Simulation summary

[HSE06] chalcopyrite ZnSnP2 (I-42d), (110) surface, ending in P over ZnSn, from the bulk band edges: ionization potential = 5.59 eV [experiment: ZnSnP2 (I-42d): ionisation energy 5.2 eV]
[HSE06] alpha-quartz silica (P3221, #154), Ga_{Si}-Mg_{Si} associate: transition level above valence band (0/-1) = 2.62 eV, transition level below conduction band (0/-1) = 5.16 eV, transition level above valence band (-1/-2) = 3.46 eV, transition level below conduction band (-1/-2) = 4.32 eV
[HSE06] monoclinic hafnia (P21/c, #14), Lu_{Hf}-Nb_{Hf} associate: binding energy (positive if they attract) (Fermi level at the host's own trapped hole's level) = -0.01 eV, binding energy (positive if they attract) (Fermi level at mid-gap) = 0.33 eV, binding energy (positive if they attract) (Fermi level at the conduction band's bottom) = -0.18 eV, binding energy (positive if they attract) (between neutral defects) = 3.59 eV
[r2SCAN with HSE06 band edges] tetragonal magnesium boron nitride (P4/mmm, #123), B_{N}, site 2g at 0 0 0.33 (remark: further charges may be stable): unpaired electrons (charge -1) = 1, unpaired electrons (charge -2) = 0.00